First-principles data

According to GGA-PBEsol, ordered Ti2In0.5Al0.5C (space group P-6m2, no. 187) (ε_biax = +1.5% in the (0001) plane) has a volume per atom of 14.5 Å³ per atom.
According to DFT-LDA, NbZrMoHfO8 (space group P2, no. 3) has an electronic DOS in a window of about ±0.4 eV centered on the Fermi energy of 0.296 states/eV per atom, a spin polarization ratio near the Fermi energy of 42.70 % and a maximum atom-resolved spin moment of 1.859 μB.
According to bond-order (force field), zinc-blende CdSe (space group F-43m) (-1% biaxial strain in the (001) plane) has a total energy per atom referenced to zero strain of 1.201 meV per atom and a mean in-plane normal stress in the tension-positive convention of -0.693 GPa.
At the GGA-PBEsol level, Ta3MnLi2O8 (space group R3m, no. 160) (+1% strain applied along the [0001] axis) shows an electronic DOS in a window of about ±0.4 eV centered on the Fermi energy of 0.285 states/eV per atom, a spin polarization ratio near the Fermi energy of 5.91 %, a maximum atom-resolved spin moment of 4.142 μB, a total energy per atom referenced to zero strain of 0.312 meV per atom and a uniaxial stress (+ tensile, − compressive) of 1.245 GPa.
At the DFT-LDA level, ordered Al0.5In0.5N (space group R-3m, no. 166) (+1.5% strain applied along the [0001] axis) shows an a-axis length of 3.046 angstrom, a cell length c of 15.39 angstrom, a crystallographic density Dx of 6.841 g/cm^3, an average nearest-neighbor distance of 2.131 angstrom, a minimum distance from Al to its nearest neighbors of 2.080 angstrom and a maximum distance from Al to its first-shell neighbors of 2.080 angstrom.
At the r²SCAN+rVV10 level, SnNbS3Se (space group P3m1, no. 156) shows an electronic DOS in a window of about ±0.2 eV centered on the Fermi energy of 0.536 states/eV per atom.
At the r²SCAN level, ordered ZnS0.5Te0.5 (space group R3m, no. 160) (+1.5% strain applied along the [0001] axis) shows a lowest zone-centre optic mode frequency (negative when imaginary) of 56.38 cm^-1.
According to GGA-PBEsol, ScSi2NbO8 (space group I-4m2) (-2.4% biaxial strain in the (110) plane) has a direction-averaged hole mass mh (harmonic mean) of 2.268 m₀, a total energy per atom referenced to zero strain of 13.51 meV per atom and a mean in-plane normal stress in the tension-positive convention of -8.726 GPa.
At the MACE-MPA-0 (machine-learned potential) level, ordered MgS0.5Se0.5 (space group R3m, no. 160) shows a volume per atom of 25.2 Å³ per atom.
According to PET-MAD-S 1.6 (machine-learned potential), Sn4WTi (space group Fdd2, no. 43) (ε_biax = +1.5% in the (001) plane) has a total energy per atom referenced to zero strain of 4.955 meV per atom and a mean in-plane normal stress in the tension-positive convention of 2.413 GPa.
At the GGA-PBEsol level, TaTiO4 (space group Cmmm, no. 65) (under 2.5 GPa pressure) shows an a-axis length of 6.602 angstrom, a unit cell dimension b of 6.727 angstrom, a cell length c of 2.975 angstrom, a crystallographic density Dx of 7.361 g/cm^3, an average nearest-neighbor distance of 1.989 angstrom and a minimum distance from O to its nearest neighbors of 1.982 angstrom.
According to r²SCAN, OsFeSr2O6 (space group I4/mmm, no. 139) (remark: doubtful) has an electronic DOS in a window of about ±0.4 eV centered on the Fermi energy of 0.262 states/eV per atom and a maximum atom-resolved spin moment of 4.059 μB.
At the GGA-PBE level, ScTaTi4 (space group F-43m) (on the lattice of ScTaV4) shows an electronic DOS in a window of about ±0.2 eV centered on the Fermi energy of 2.110 states/eV per atom, a spin polarization ratio near the Fermi energy of -0.10 % and a maximum atom-resolved spin moment of 0.463 μB.
At the MACE-MPA-0 (machine-learned potential) level, GeSe (space group Fm-3m, no. 225) (at the lattice parameters of SnSe) shows a vL (polycrystal) of 3.534 km s⁻¹, a vt (polycrystal) of 2.328 km s⁻¹ and a θD from elastic constants of 251.0 K.
According to DFT-LDA, TaRuPb2O6 (space group P4/mmm, no. 123) (+2% strain applied along the [001] axis) has a calculated bandgap energy of 0.00 eV.
According to PBE+D3(BJ), InBiSb2Te6 (space group Cm, no. 8) (-1% strain applied along the [010] axis) (remark: doubtful) has an electronic DOS in a window of about ±0.2 eV centered on the Fermi energy of 0.082 states/eV per atom.
At the GGA-PBEsol level, Mg2Zn3S5 (space group R3m) shows an a-axis length of 3.860 angstrom, a cell length c of 47.65 angstrom, a crystallographic density Dx of 3.282 g/cm^3 and an average nearest-neighbor distance of 2.349 angstrom.
According to MACE-MPA-0 (machine-learned potential), CoZrGe2Si2 (space group R3m, no. 160) has a volume per atom of 16.5 Å³ per atom.
According to GGA-PBEsol, WHf2SiO8 (space group P3m1) (remark: doubtful: it includes the strain energy of another functional's geometry) has a formation energy of -2.59 eV/atom.
At the DFT-LDA level, GaGe2InTe5 (space group P3m1, no. 156) shows an electronic DOS in a window of about ±0.2 eV centered on the Fermi energy of 0.337 states/eV per atom.
Measurements on ZrN (Fm-3m) find a volume of 11.99 Å³/atom (diffraction). According to PET-OMAD-S (machine-learned potential), rock-salt ZrN (space group Fm-3m, no. 225) has a volume per atom of 11.8 Å³ per atom.
According to r²SCAN+D3(BJ)-ATM, Janus SnSSe (space group P3m1, no. 156) has a stiffness matrix element C13 of 10.40 GPa, a stiffness matrix element C33 of 25.27 GPa, a stiffness matrix element C44 of 8.20 GPa and a ν_VRH of 0.240.
At the GGA-PBE level, MoPtSi (space group F-43m) (on the lattice of MoNiSi) shows an average nearest-neighbor distance of 2.426 angstrom and a mean bond length between the Pt site and its 8 nearest neighbours of 2.426 angstrom.
At the HSE06@PBE level, SnHfGe2O8 (space group Cmm2, no. 35) shows a calculated Eg (direct) of 3.604 eV.